Computed values

Q: What does r2SCAN give for InRbO2 in R-3m, rhombohedral?
A: The mean electron effective mass is 0.30 electron masses.

Q: What does PBEsol give for Cd2PbS2Se in P1 (remark: without LO-TO splitting)?
A: The highest zone-center phonon frequency is 257 cm⁻¹.

Task: estimate the MACE-MPA-0 (machine-learned potential) result for Ni2V in Cmcm, orthorhombic.
Answer: formation energy -0.22 eV per atom

Q: What does r²SCAN+rVV10 give for NbNiSn in F-43m (at 3 GPa)?
A: The density of states within about 0.2 eV of the Fermi level is 1.100 states/eV per atom and the mean Fermi velocity is 2.487 10⁵ m/s.

Q: What does rVV10 give for beta-V2O5 in P21/m (+2.4% uniaxial strain along [100], other dimensions held)?
A: The calculated band gap is 1.46 eV.
Measurements on unstrained V2O5 (Pmmn) find a band gap of 2.2 eV (indirect).

Task: estimate the MACE-MPA-0 (machine-learned potential) result for PtRuCaSi2 in I-4m2, tetragonal.
Answer: shear modulus (Hill average) 57.30 GPa, Young's modulus (Hill average) 148.7 GPa, elastic constant C11 202.2 GPa, elastic constant C12 84.13 GPa, elastic constant C13 86.69 GPa and elastic constant C33 184.9 GPa

Q: What does HSE06 give for beta-Mg2Si?
A: The calculated smallest direct gap is 2.615 eV.
Experimentally, it has a smallest direct gap of 2.17 eV (roughly, at 77 K, by reflectivity).

Task: estimate the r²SCAN+D3(BJ) result for TiTe2 in R-3m, rhombohedral (remark: without LO-TO splitting).
Answer: highest zone-center phonon frequency 270 cm⁻¹

Q: What does HSE06 give for ordered In0.8Ga0.2As0.2Sb0.8 in Imm2, orthorhombic (external pressure of 6 GPa)?
A: The calculated band gap is 0.71 eV.

Q: What does PBEsol give for PbSn3Cs4Sb4 in P3m1, trigonal (-2.4% equibiaxial strain in (10-10)) (remark: without LO-TO splitting)?
A: The highest zone-center phonon frequency is 160 cm⁻¹.

Q: What does r2SCAN give for ordered MgS0.5Se0.5 in R-3m, rhombohedral (-2% equibiaxial strain in (0001))?
A: The strain normal to the (0001) plane is 1.029 %.

Q: What does optB88-vdW give for Al2NiRu in Fm-3m, cubic?
A: The volume is 12.8 Å³ per atom.